With OFR2, we obtain for Hg₂Sn₂S₃Te (No. 8) a volume per atom of 25.0 A^3/atom.
Calculations on Ta₂Re intermetallic (No. 139) with HSE12 yield a volume per atom of 16.7 A^3/atom.
With SevenNet-l3i5 (machine-learned potential), we obtain for the scandium telluride ScTe₂ (No. 71) (+1% uniaxial strain parallel to [010]) a volume per atom of 28.2 A^3/atom.
With DFT-PBEsol, we obtain for SnGeSeTe (No. 47) a volume per atom of 26.3 A^3/atom.
Calculations on ZrTiSi2Se2 (P4mm) with PET-MAD-S 1.6 (machine-learned potential) yield a volume per atom of 17.7 A^3/atom.
With PET-OMAD-S (machine-learned potential), we obtain for A15 Cr₃Ir (P = 10 GPa) a volume per atom of 11.7 A^3/atom. Experiment gives Cr3Ir (Pm-3n) at ambient pressure a volume of 12.85 Å³/atom (diffraction).
With PET-MAD-S 1.6 (machine-learned potential), we obtain for BeZnSi₂P₄ (No. 40) a volume per atom of 17.9 A^3/atom.
With EAM (force field), we obtain for Pt₄Cu₃Al intermetallic (No. 139) (ε_biax = -1% in the (001) plane) (remark: doubtful: it relaxed to a cell whose proportions differ from the given one's by over 8%) a volume per atom of 13.3 A^3/atom.
With DFT-r2SCAN, we obtain for wurtzite-stannite Cu₂ZnSiSe₄ (P = 1 GPa) a volume per atom of 20.9 A^3/atom.
With BEEF-vdW, we obtain for Ni₂CoSn intermetallic (No. 216) a volume per atom of 13.3 A^3/atom.
Calculations on the yttrium oxide YO₂ (No. 141) with DFT-r2SCAN yield a volume per atom of 17.6 A^3/atom. In experiments on YO2 (P21/c), the volume is 17.16 Å³/atom (diffraction).
Calculations on MnMgGe (I4mm) with DFT-PBEsol yield a volume per atom of 14.8 A^3/atom. In experiments on MnMgGe (P4/nmm), the volume is 17.14 Å³/atom (diffraction).
Calculations on FeCo4In5 (P4/mmm) (+1.6% uniaxial strain along [110]) with SevenNet-l3i5 (machine-learned potential) yield a volume per atom of 15.6 A^3/atom.
Calculations on Ta₃Ru₄Zn intermetallic (No. 166) with DFT-r2SCAN yield a volume per atom of 15.1 A^3/atom.
Calculations on Ba4Zr3S10 (I4/mmm) (-1.5% uniaxial strain along [110]) with r²SCAN+SOC yield a volume per atom of 26.4 A^3/atom.
With MACE-MPA-0 (machine-learned potential), we obtain for the beryllium silver vanadium selenide BeAg₂VSe₄ (No. 82) a volume per atom of 23.6 A^3/atom.
With DFT-r2SCAN, we obtain for Co₃RuNi₄ intermetallic (No. 123) a volume per atom of 11.1 A^3/atom.
Calculations on FeGaO4 (I41md) (+1.6% biaxial strain in the (001) plane) with CHGNet 0.3.0 (machine-learned potential) yield a volume per atom of 10.6 A^3/atom.
With DFT-PBEsol, we obtain for La₂Co₄SiGeN₂ (No. 38) (collinear AFM, moments changing sign from one (010) plane to the next) a volume per atom of 13.8 A^3/atom.
Calculations on In₃Al₂P₃As₂ (No. 160) (ε_biax = -1.2% in the (0001) plane) with DFT-PBEsol yield a volume per atom of 24.0 A^3/atom.
With PET-OMAD-S (machine-learned potential), we obtain for the barium scandium silver telluride BaScAgTe₃ (No. 63) a volume per atom of 29.5 A^3/atom.
Calculations on the hafnium titanium vanadium nitride HfTiV₂N₄ (No. 25) (-0.8% uniaxial strain parallel to [001]) with GFN1-xTB (tight binding) yield a volume per atom of 8.6 A^3/atom.
With vdW-DF3-opt2, we obtain for Rb2YBiS4 (P2/m) a volume per atom of 27.7 A^3/atom.
With DFT (LDA), we obtain for MgSiCo₂ (No. 225) a volume per atom of 10.9 A^3/atom.
Calculations on Zr2N2Te (Immm) (+3% biaxial strain in the (001) plane) with DFT-HSE06 yield a volume per atom of 20.1 A^3/atom.
Calculations on V₃Mo₃Sn₂ intermetallic (No. 148) with DFT-HSE06 yield a volume per atom of 15.5 A^3/atom.
With SCAN, we obtain for wurtzite HgTe (P63mc) a volume per atom of 34.1 A^3/atom. As measured, HgTe (F-43m) has a volume of 34.01 Å³/atom (diffraction).
Calculations on the tin carbide SnC (No. 186) (+0.8% uniaxial strain parallel to [112̄0]) with SevenNet-0 (machine-learned potential) yield a volume per atom of 16.5 A^3/atom.
With PET-OMat-S (machine-learned potential), we obtain for Zr3TaGa2C2 (P-3m1) a volume per atom of 16.4 A^3/atom.
Calculations on CdZn₄Se₄Te (No. 160) with Stillinger-Weber (force field) yield a volume per atom of 24.8 A^3/atom.
With DFT-PBEsol, we obtain for the scandium lutetium aluminum oxide ScLuAl₂O₆ (No. 164) a volume per atom of 10.8 A^3/atom.
Calculations on Cd3ZnS3Te (P3m1) (-2% uniaxial strain along [11-20]) with N12 yield a volume per atom of 25.4 A^3/atom.